BaAc<sub>2</sub>O<sub>4</sub> (I-42d); HSE06; average volume per atom 17.5 Å³ per atom
Hg3Te2Cl2 (I213); r2SCAN+D4; average volume per atom 29.4 Å³ per atom [measured: volume = 29.01 Å³/atom (diffraction)]
Ba2BiTaO6 (R-3); HSEsol; average volume per atom 15.3 Å³ per atom
Cs<sub>3</sub>Fe<sub>2</sub>Cl<sub>9</sub> (P-3m1); r2SCAN+U; average volume per atom 28.7 Å³ per atom [measured: Cs3Fe2Cl9 (P63/mmc): volume = 28.79 Å³/atom (diffraction)]
Li<sub>3</sub>SmBi<sub>2</sub> (P-3m1); r2SCAN; average volume per atom 23.3 Å³ per atom [measured: volume = 22.88 Å³/atom (200 K, diffraction)]
HoScO<sub>2</sub>Br<sub>2</sub> (Pmma); r2SCAN+rVV10; average volume per atom 19.0 Å³ per atom
CsCrCl<sub>4</sub> (C2/c); PBE; average volume per atom 39.2 Å³ per atom
FeCoGaSi (F-43m); r2SCAN; average volume per atom 11.0 Å³ per atom
CaSiO<sub>2</sub>(OH)<sub>2</sub> (Cc); r2SCAN+rVV10; average volume per atom 9.6 Å³ per atom [measured: CaSiO2(OH)2 (Fdd2): volume = 10.29 Å³/atom (diffraction)]
LiFeF3 (Fddd); r2SCAN+U; average volume per atom 11.2 Å³ per atom
Fe2NiB3 (P21/m); r2SCAN; average volume per atom 8.0 Å³ per atom
lithium cadmium vanadate (Cmcm); r2SCAN; average volume per atom 12.3 Å³ per atom